{"compound": "InSc2C", "space_group": "R3m", "method": "PET-OMAD-S (machine-learned potential)", "volume per atom [Å3/atom]": 18}
{"compound": "Nb3W", "space_group": "Pm-3n", "method": "revTPSS", "volume per atom [Å3/atom]": 18}
{"compound": "TaTi5", "space_group": "P-62m", "method": "r²SCAN", "volume per atom [Å3/atom]": 17}
{"compound": "PtZrHfS6", "space_group": "P3m1", "system": "biaxially strained by +2.25% in the (0001) plane", "method": "rVV10", "volume per atom [Å3/atom]": 22}
{"compound": "Mo5Ta", "space_group": "P2/m", "method": "HSE", "volume per atom [Å3/atom]": 16}
{"compound": "ZnCdMg2Te4", "space_group": "P-42m", "method": "SevenNet-0 (machine-learned potential)", "volume per atom [Å3/atom]": 34}
{"compound": "wurtzite MgSe", "space_group": "P63mc", "system": "uniaxially strained by -0.75% along [11-20]", "method": "r²SCAN", "volume per atom [Å3/atom]": 26}
{"compound": "Ba5SSe4", "space_group": "Immm", "system": "+2.4% uniaxial strain along [010]", "method": "PET-OMat-S (machine-learned potential)", "volume per atom [Å3/atom]": 37}
{"compound": "TiRuAl2", "space_group": "F-43m", "system": "at 4 GPa", "method": "B1WC", "volume per atom [Å3/atom]": 14}
{"compound": "ordered Mo0.25W0.75", "space_group": "Immm", "system": "biaxially strained by +2% in the (010) plane", "method": "GGA-PBEsol", "volume per atom [Å3/atom]": 16}
{"compound": "Ga5InBP7", "space_group": "R3m", "method": "HSE12s", "volume per atom [Å3/atom]": 20}
{"compound": "Cu2PbO2", "space_group": "I41/amd", "method": "GGA-PBEsol", "volume per atom [Å3/atom]": 15, "measured": "Cu2PbO2 (C2/c): volume = 15.08 Å³/atom (diffraction)"}